{"formula": "ordered Cd0.5Zn0.5SnAs2", "sg": "I-4", "xc": "DFT-r2SCAN", "remark": "doubtful: the gap is so narrow that the bands may be crossed or inverted", "calculated VBM–CBM gap [eV]": 0.1}
{"formula": "Hf2TiSe6", "sg": "R-3", "case": "+3% biaxial strain in the (0001) plane", "xc": "r²SCAN+D3(BJ)", "calculated VBM–CBM gap [eV]": 0.4}
{"formula": "NaLiZnSe2", "sg": "Cm", "xc": "DFT-HSE06", "calculated VBM–CBM gap [eV]": 2.2}
{"formula": "ordered Si0.5Ge0.5O2", "sg": "Cc", "case": "(001) in-plane biaxial strain of -0.8%", "xc": "r²SCAN0", "calculated VBM–CBM gap [eV]": 7.8}
{"formula": "ZrNbGe2Sb2", "sg": "P4mm", "xc": "BEEF-vdW", "calculated VBM–CBM gap [eV]": 0.0}
{"formula": "Cs2Na2ZrS3Se", "sg": "P1", "xc": "SG4", "calculated VBM–CBM gap [eV]": 3.0}
{"formula": "ordered LaPtI0.5Br0.5", "sg": "C2/m", "xc": "HSE06+D3(BJ)", "calculated VBM–CBM gap [eV]": 1.5}
{"formula": "RhPtCu4", "sg": "P4/mmm", "xc": "optB86b-vdW", "calculated VBM–CBM gap [eV]": 0.0}
{"formula": "powellite (CaMoO4)", "case": "(001) plane strained biaxially by +2%, remaining dimensions unchanged", "xc": "DFT (LDA)", "calculated VBM–CBM gap [eV]": 3.2, "measured": "unstrained CaMoO4 (tetragonal scheelite, I41/a): band gap = 3.79 eV (powder, UV-vis diffuse reflectance)"}
{"formula": "Fr2AsOF5", "sg": "I4mm", "xc": "DD-RSH-CAM", "calculated VBM–CBM gap [eV]": 8.8}
{"formula": "ordered Hg0.4Zn0.6S0.2Se0.8", "sg": "R3m", "case": "same cell size and shape as Cd2Zn3SSe4", "xc": "HISS", "calculated VBM–CBM gap [eV]": 1.3}
{"formula": "Ru7Co", "sg": "Fm-3m", "xc": "DFT-HSE06", "calculated VBM–CBM gap [eV]": 0.0}
{"formula": "BiPTe2IBr", "sg": "Pm", "xc": "evGW@r²SCAN", "calculated VBM–CBM gap [eV]": 1.0}
{"formula": "MgCuInSn", "sg": "P3m1", "xc": "DFT-HSE06", "calculated VBM–CBM gap [eV]": 0.0}
{"formula": "BeCd3Te4", "sg": "I-42m", "xc": "HISS+SOC", "calculated VBM–CBM gap [eV]": 2.0}
{"formula": "ordered ZnS0.25Se0.75", "sg": "P3m1", "xc": "DFT (LDA)", "calculated VBM–CBM gap [eV]": 1.3}
{"formula": "MoRh", "sg": "P4/mmm", "xc": "DFT-HSE06", "calculated VBM–CBM gap [eV]": 0.0, "measured": "MoRh (phase not stated): band gap = 0 eV (a metal, no gap)"}
{"formula": "ordered Mg0.5Zn0.5Ag", "sg": "P4/mmm", "xc": "DFT-HSE06", "calculated VBM–CBM gap [eV]": 0.0}
{"formula": "4H-SnS2", "xc": "B3LYP", "calculated VBM–CBM gap [eV]": 2.7, "measured": "band gap = 2.22 eV (4-layer polytype, optical absorption)"}
{"formula": "HfIrCu", "sg": "Cmcm", "case": "(010) in-plane biaxial strain of -0.75%", "xc": "DFT-HSE06", "calculated VBM–CBM gap [eV]": 0.0}
{"formula": "ordered In0.5Al0.5P0.25Sb0.5As0.25", "sg": "C2", "case": "same cell size and shape as Ga2Al2PSb2As", "xc": "DD-RSH-CAM+SOC", "calculated VBM–CBM gap [eV]": 1.5}
{"formula": "ordered In0.8Al0.2P0.8As0.2", "sg": "Imm2", "xc": "r²SCANh", "calculated VBM–CBM gap [eV]": 1.7}
{"formula": "LaSc5O9", "sg": "Cm", "xc": "DFT-r2SCAN", "calculated VBM–CBM gap [eV]": 3.6}
{"formula": "ZnN6", "sg": "C2", "xc": "DFT-HSE06", "calculated VBM–CBM gap [eV]": 5.3}